Calculated properties

EAM (force field) gives Fe5Co2PdNi2 (P4/mmm, #123) (-0.75% uniaxial deformation along [001]) (remark: doubtful: it relaxed to a cell whose proportions differ from the given one's by over 8%) an average volume per atom of 11.8 Å³ per atom. PET-OMat-S (machine-learned potential) predicts that Au2ZnSnS4 (I-42m, #121) has a ΔEf of -0.24 eV per atom. GW (G₀W₀@PBEsol) predicts that Al2O3 (R3m) (+1.5% uniaxial strain along [11-20]) has a calculated band gap of 6.30 eV. Experimentally, unstrained Al2O3 (R-3c) has a band gap of 8.8 eV. DFT (LDA) gives LaSiGeNbO8 (I-4m2, #119) a hole effective mass (harmonic mean over directions) of 1.181 m₀. PET-OMAD-S (machine-learned potential) gives stannite Cu2CdSiTe4 an average volume per atom of 27.5 Å³ per atom. r²SCAN+SOC predicts that rock-salt InN has an average volume per atom of 12.6 Å³ per atom. Measurements on InN (P63mc) find a volume of 15.39 Å³/atom (diffraction). DFT (r2SCAN) gives Cd5S4Se (Cm, #8) (under biaxial strain of +3% in the (010) plane, other dimensions fixed) (remark: doubtful) an energy relative to the unstrained structure of 16.86 meV atom⁻¹. DFT (PBEsol) gives GeSi2O6 (C2) (+1% biaxial strain in the (001) plane) an average volume per atom of 13.3 Å³ per atom. MACE-MPA-0 (machine-learned potential) gives Ru2PtNiAl4 (P4/mmm) an isotropic shear modulus μ (Hill approximation) of 96.29 GPa, an E_Hill of 248.6 GPa, a C11 of 319.4 GPa, a C12 of 144.1 GPa, a C13 of 134.7 GPa and a C33 of 319.9 GPa. LDA (VWN) predicts that L10 FeNi (P4/mmm) (+2% biaxial strain in the (001) plane, other dimensions held) has an electronic DOS in a window of about ±0.2 eV centered on the Fermi energy of 0.697 states/eV per atom, an average vF of 4.285 10⁵ m/s, a near-EF spin polarization of -37.41 % and a max. atomic spin moment ms of 2.563 μ_B. In experiments on unstrained FeNi (alloy, Fm-3m), the ordered moment is 2.6 μB (for Fe, neutron diffuse scattering). DFT (PBE) gives a freestanding sheet of HfSe2 (+2.4% in-plane uniaxial strain perpendicular to the shortest lattice vector, other dimensions fixed) a lowest q = 0 optical phonon frequency ν_opt (minus sign if imaginary) of 86.89 1/cm. r²SCAN+rVV10 gives AlBN2 (P-62m, #189) an average volume per atom of 11.1 Å³ per atom. MACE-MPA-0 (machine-learned potential) predicts that beta-Sn3N4 has a C44 of 27.90 GPa, a νH of 0.370, an empirical-model Hv of 5.525 GPa, a polycrystalline longitudinal sound velocity of 5.560 km/s, a speed of sound (shear waves, polycrystal) of 2.528 km/s and a Debye temperature from elastic wave velocities of 329.5 K. Experimentally, Sn3N4 (γ, spinel, Fd-3m) has a Vickers hardness of 11 GPa. DFT (r2SCAN) predicts that Ga3AlO6 (R3, #146) ((0001)-plane biaxial strain: -0.8%) has an electron effective mass m* of 0.30 m₀. DFT (PBE) gives NiAgIn (P3m1, #156) (+2% uniaxial deformation along [1-100]) an electronic DOS in a window of about ±0.2 eV centered on the Fermi energy of 0.470 states/eV per atom. PBE+rVV10L gives TlGaTi2S6 (Pmm2, #25) a calculated band gap of 0.16 eV.